Computed values

rhombohedral KLiNb2O6 in No. 160 / HSE12s / calculated smallest direct gap: 4.190 eV
monoclinic SnPt2S2Se4 in No. 12 / r2SCAN+SOC / calculated smallest direct gap: 1.198 eV
tetragonal SiS2 in No. 122, -1.6% (001) biaxial strain / MS-PBEl / calculated smallest direct gap: 3.876 eV
BaAl2Se2Te2 in Cccm, +2% uniaxial strain along [100], other dimensions held / DD-r2SCANH+SOC / calculated smallest direct gap: 3.937 eV
r-BN in No. 160, uniaxially strained by +1% along [11-20] / sX-LDA / calculated smallest direct gap: 5.843 eV [lab value: BN (hexagonal (layered), P63/mmc): smallest direct gap 6.42 eV (film, 300 K, photocurrent excitation spectroscopy)]
AuAlS2 in C2/c, -1.5% biaxial strain in the (001) plane / DD-r2SCANH / calculated smallest direct gap: 2.312 eV
cubic Cs2NaGaF6 in No. 225 / evGW@r2SCAN / calculated smallest direct gap: 11.55 eV
tetragonal BaCdTe2 in No. 119 / DFT-PBEsol / calculated smallest direct gap: 0.969 eV
tetragonal MgAu2Se4 in No. 88 / hybrid DFT (HSE06) / calculated smallest direct gap: 0.850 eV
wurtzite InAs in P63mc / GW (G0W0@HSE06) / calculated smallest direct gap: 0.533 eV [lab value: InAs (wurtzite, P63mc): band gap 0.48 eV (nanostructure, 10 K, polarized photocurrent spectroscopy)]
triclinic NaHgBiBr3Cl3 in No. 1 / hybrid DFT (HSE06) / calculated smallest direct gap: 4.167 eV
half-Heusler ZrPdSn, ε_biax = +2% in the (111) plane, all other strains zero / DFT-PBEsol / calculated smallest direct gap: 0.949 eV
monoclinic NaNb3O8 in No. 15 / hybrid DFT (HSE06) / calculated smallest direct gap: 4.539 eV
tetragonal SrFI in No. 129, same cell size and shape as BaFI / DFT (LDA) / calculated smallest direct gap: 3.954 eV
MgCd2S2Te in P3m1, +1.5% biaxial strain in the (0001) plane / hybrid DFT (HSE06) / calculated smallest direct gap: 1.101 eV / energy relative to the unstrained cell: 3.415 meV/atom / mean in-plane stress, positive in tension: 1.298 GPa
monoclinic Pb4SnSe5 in No. 12 / DFT-PBEsol (remark: doubtful: the gap is so narrow that the bands may be crossed or inverted) / calculated smallest direct gap: 0.064 eV
trigonal Ga3AlAs2Sb2 in No. 156, ε_biax = -3% in the (11-20) plane, all other strains zero / hybrid DFT (HSE06) / calculated smallest direct gap: 0.222 eV
monoclinic HgPtCl6 in No. 12, uniaxially strained by +3% along [001] / HSE06+D3 / calculated smallest direct gap: 2.598 eV / energy relative to the unstrained cell: 1.598 meV/atom / uniaxial stress, positive in tension: 0.660 GPa
monoclinic In2S2BrI in No. 8 / RS-DDH / calculated smallest direct gap: 3.188 eV
triclinic BaAuO4 in No. 2, same cell size and shape as BaCuO4 / hybrid DFT (HSE06) / calculated smallest direct gap: 2.225 eV
tetragonal Cs2GeF2Cl4 in No. 139, +3% (001) biaxial strain / DD-PBE0 / calculated smallest direct gap: 7.030 eV
triclinic Ag4Zn2Si2Se3S5 in No. 1 / hybrid DFT (HSE06) / calculated smallest direct gap: 2.669 eV
MgCdZn3S5 in R3m / DFT-PBEsol / calculated smallest direct gap: 1.728 eV
cubic MgTe in No. 216, +2.4% (001) biaxial strain / DD-RSH-CAM / calculated smallest direct gap: 3.434 eV [lab value: unstrained MgTe (F-43m): band gap 3.5 eV (quoted in the Experimental column of Table 1)]